Calculated properties

Sc2InAlO6 (P-6m2), at 16 GPa by DFT (r2SCAN) → theoretical band gap 3.7 eV
orthorhombic Al3P2Sb (Imm2), in the unit cell of Ga3P2Sb by r2SCAN0 → theoretical band gap 2.3 eV
orthorhombic ordered Sn0.5Ge0.5N (Ima2), (010) plane strained biaxially by +1.5% by PBE0@PBE → theoretical band gap 2.1 eV
monoclinic ordered Ga0.4Al0.6P (C2), in the unit cell of Ga2Al3As5 by HSE06@PBE → theoretical band gap 2.5 eV
VO2F (P4/mmm) by DFT (r2SCAN) → theoretical band gap 0.0 eV
rutile-type SiO2, under 1.5 GPa pressure by DFT-PBE → theoretical band gap 5.2 eV; vs experiment: SiO2 (P42/mnm) at ambient pressure: optical gap = 8.75 eV (single crystal, 290 K, optical absorption threshold)
tetragonal Cd3Cu3P4 (P-42m), under 2 GPa pressure by DFT (r2SCAN) → theoretical band gap 0.0 eV
monoclinic NaTlSb2Se4 (C2/m), +1% [001] uniaxial strain by DFT-PBEsol (remark: doubtful: the gap is so narrow that the bands may be crossed or inverted) → theoretical band gap 0.1 eV